Computed values

[HSE] SnH3CPO3 [P21/c]: calculated band gap = 4.90 eV
[r²SCAN+rVV10] ordered Mg0.25Hg0.25Cd0.5Te [No. 121], (101) face: surface energy = 0.48 J/m²
[r²SCAN] SiTe (silicon monotelluride) [No. 36]: volume = 30.0 Å³ per atom
[RPBE] Nb2 Zr1 [No. 139], (110) face, slab: large: adsorption energy of H by RPBE = -0.843 eV
[r²SCAN+rVV10] ordered Mg0.8Cd0.2Se [No. 156], point defect V_Cd^{×}, Cd-rich limit: formation energy = 3.81 eV
[r²SCAN] Ge1 Na1 Sb1 [No. 186]: magnetic moment = 0.00 μB per atom
[PET-MAD, on structures that it relaxed and DFT didn't] Mn1 Ni5 [No. 65], (131) face (remark: on (131), with the saddle 0.27 eV below the gas): barrier to splitting gaseous CO by a learned potential, which relaxed the structures = 0.00 eV
[GGA-PBEsol] Hg1 Pm4 Se3 [No. 139]: bulk modulus = 77 GPa
[r²SCAN] Ca1 Cr1 Fe1 La1 O6 [No. 7]: formation energy = -2.73 eV per atom
[r²SCAN] B2 Bi1 O6 Sc1 [No. 148]: formation energy = -2.63 eV per atom
[r²SCAN+rVV10] Ca1 Sb1 Sr1 [No. 139]: formation energy = -1.12 eV per atom
[r²SCAN] Ge1 Ir1 Y2 [No. 38], (111) face: surface energy = 1.18 J/m²
[r²SCAN] Cd1 N3 Zr4 [No. 194], (0001) face: surface energy = 1.49 J/m²
[DD-RSH-CAM with spin-orbit coupling] Ba4ZrO6 [R-3c]: calculated excess of the least direct gap over the band gap by DD-RSH-CAM = 0.00 eV
[HSE] Ba1 Ge1 Se4 Zn1 [No. 40]: calculated least direct gap = 2.60 eV, calculated band gap with spin-orbit coupling = 2.34 eV; vs experiment: band gap 2.46 eV (powder)
[r²SCAN+rVV10] CeB4 (cerium tetraboride) [No. 127], (221) face: work function = 3.50 eV
[r²SCAN] ordered Mg0.5Hg0.5SiP2 [No. 82], (100) face: surface energy = 1.01 J/m²
[RPBE] C1 Nb3 Ni3 [No. 227], (111) face: adsorption energy of H by RPBE = -0.744 eV
[r²SCAN+rVV10] brownmillerite-type Sr2In2O5, (211) face: surface energy = 1.37 J/m²
[the study of adsorption in HSE06 (starting from r²SCAN's structures)] Cd4TeSe3 [Pmm2], (010) surface (remark: at this coverage): adsorption energy of H by HSE06 = 0.82 eV
[r²SCAN+rVV10] Ni1 Sc2 Si2 [No. 12]: volume = 16.0 Å³ per atom
[r²SCAN] Co2 Ge2 Pr1 [No. 139], (105) face, spin-restricted: work function = 3.52 eV
[the study of doping limits (r²SCAN, against HSE06's band edges)] Tl2Au2P2Se6 [C2/m]: n-type doping limit below the conduction-band bottom = 0.782 eV
[r²SCAN+rVV10] K2 Re3 S6 [No. 15]: shear modulus = 25 GPa, Young's modulus = 62 GPa
[r²SCAN+rVV10] Bi1 S6 Y3 [No. 11], (20-1) face: surface energy = 0.65 J/m²
[r²SCAN] Sb1 Zr2 [No. 139]: shear modulus = 36 GPa, Young's modulus = 98 GPa
[r²SCAN+rVV10] Mg1 Pb24 Sn8 Te32 [No. 8], spin-restricted: formation energy = -0.42 eV per atom
[the study of a defect in HSE06 (with r²SCAN's lattice and size correction)] ordered Mg0.125Zn0.875Se [No. 216], point defect Sb_Mg: defect's donor level by HSE06, below the conduction-band bottom = 0.45 eV, defect's deepest level by HSE06, from the nearer band edge = 0.57 eV
[r²SCAN] MnP-type nickel monosilicide, (011) face (remark: on (011), next to Si): energy of H2O's fragments side by side in r2SCAN = -2.10 eV
[r²SCAN] Mg2ZnO3 [Cmc21], (100) surface: surface energy = 1.38 J/m²
[r²SCAN+rVV10] ordered ZnTe0.75Se0.25 [No. 25]: volume = 26.6 Å³ per atom
[r²SCAN] YPd3Ga2 [P63/mmc], (0001) surface: surface energy = 1.32 J/m²